C8H9BrOS (P-1): calculated and measured properties

Volume: calculated: r²SCAN+rVV10 10.08 Å³/atom | lab: 10.85 Å³/atom (296 K, diffraction)